We ran HSE06 on NZP (NaZr$_{2}$(PO$_{4}$)$_{3}$) and found that its computed minimum direct energy gap is 6.21 eV. When Al$_{2}$Sn$_{2}$O$_{7}$ (C2/c) is calculated with HSE06, the computed minimum direct energy gap is 4.03 eV, the computed band gap including spin-orbit coupling is 4.03 eV, the mass density is 4.72 g/cm³ and the formation energy with respect to competing phases is 132 meV/atom. We ran HSE06 on LiSO$_{3}$Cl (C2/m) and found that its computed minimum direct energy gap is 6.60 eV. We ran HSEsol on Ag2O3 (Fdd2) and found that its computed minimum direct energy gap is 2.16 eV, its computed band gap including spin-orbit coupling is 1.89 eV, its mass density is 7.21 g/cm³ and its formation energy with respect to competing phases is 230 meV/atom. Measurements on Ag2O3 (Fdd2) find a density of 7.084 g/cm³. We ran HSE06 on CaAg$_{2}$SnSe$_{4}$ (I$\bar{4}$) and found that its computed minimum direct energy gap is 1.57 eV and its computed band gap including spin-orbit coupling is 1.50 eV. We ran HSE06 on SrCuF$_{4}$ (I4/mcm) and found that its computed minimum direct energy gap is 5.61 eV, its mass density is 4.38 g/cm³ and its formation energy with respect to competing phases is -12 meV/atom. When Ho$_{2}$Ti$_{2}$O$_{7}$ (Fd$\bar{3}$m) is calculated with PBE0 (remark: 4f levels left out), the computed minimum direct energy gap is 5.29 eV. We ran HSE06 on orthorhombic CaGeO$_{3}$ perovskite and found that its computed minimum direct energy gap is 3.96 eV and its computed band gap including spin-orbit coupling is 3.89 eV. When LiAlO$_{2}$ (I$\bar{4}$2d) is calculated with HSE06, the computed minimum direct energy gap is 7.16 eV, the mass density is 2.72 g/cm³ and the formation energy with respect to competing phases is 24 meV/atom. As measured, LiAlO2 (γ, P41212) has a density of 2.55 g/cm³. We ran HSE06+D3 on GeAsSe (Pnna) and found that its computed minimum direct energy gap is 2.06 eV, its computed band gap including spin-orbit coupling is 1.95 eV, its mass density is 5.22 g/cm³ and its formation energy with respect to competing phases is -6 meV/atom. When it is measured, the density is 5.03 g/cm³ (X-ray density, X-ray diffraction). When MgSO$_{3}$ (R$\bar{3}$) is calculated with HSE06, the computed minimum direct energy gap is 6.47 eV. When ordered MgSe$_{0.5}$S$_{0.5}$ (R$\bar{3}$m) is calculated with HSEsol, the computed minimum direct energy gap is 3.73 eV, the computed band gap including spin-orbit coupling is 2.74 eV, the mass density is 3.57 g/cm³ and the formation energy with respect to competing phases is 12 meV/atom. We ran HSE06 on Hg(OH)F (P2$_{1}$2$_{1}$2$_{1}$) and found that its computed minimum direct energy gap is 3.03 eV and its computed band gap including spin-orbit coupling is 2.60 eV. When TlHP2O7 (P21/c) is calculated with HSE06, the computed minimum direct energy gap is 3.96 eV and the computed band gap including spin-orbit coupling is 3.93 eV. When antiperovskite Mg$_{3}$SbN is calculated with HSE06, the computed minimum direct energy gap is 1.56 eV and the computed band gap including spin-orbit coupling is 1.25 eV. When Mg3SbN (Pm-3m) is measured, the smallest direct gap is 1.3 eV (film, 295 K, optical absorption onset). We ran HSE06 on Ni2V4O9 (Cc) and found that its computed minimum direct energy gap is 1.99 eV, its mass density is 5.23 g/cm³ and its formation energy with respect to competing phases is 26 meV/atom.